Computed values

* PtSnSe3 (C2/m): rev-vdW-DF2 volume per atom 26.8 Å³/atom
* C10H8FNO2S (P-1): HSE06+D3 volume per atom 10.4 Å³/atom [experiment: volume 10.51 Å³/atom (113 K, diffraction)]
* CsRbPdC2 (P3m1): DFT (LDA) volume per atom 25.7 Å³/atom
* TiMo5Ge2 (P-4m2), under 12 GPa pressure: PET-OMat-S (machine-learned potential) volume per atom 14.5 Å³/atom
* W2Ru5Cu (Amm2): MACE-MPA-0 (machine-learned potential) volume per atom 14.2 Å³/atom
* VRu2HfN4 (P3m1): DFT-r2SCAN volume per atom 10.3 Å³/atom
* BaSr3SeTe3 (Amm2), biaxially strained by +1% in the (010) plane: DFT-HSE06 volume per atom 37.9 Å³/atom
* BaAg2SnSe4 (I-4): DFT-r2SCAN volume per atom 28.1 Å³/atom [experiment: BaAg2SnSe4 (I222): volume 27.81 Å³/atom (298 K, diffraction)]
* CH6N3O4Re (P-1), under 6 GPa pressure: rVV10 volume per atom 8.6 Å³/atom [experiment: CH6N3O4Re (P-1) at ambient pressure: volume 10.30 Å³/atom (100 K, diffraction)]
* LiAlS2 (R-3m): PBEsol+U volume per atom 19.2 Å³/atom
* In3Al3As4Bi2 (Cm): PET-OMAD-S (machine-learned potential) volume per atom 28.3 Å³/atom
* Ti4O5 (I4/m): DFT-PBEsol volume per atom 9.8 Å³/atom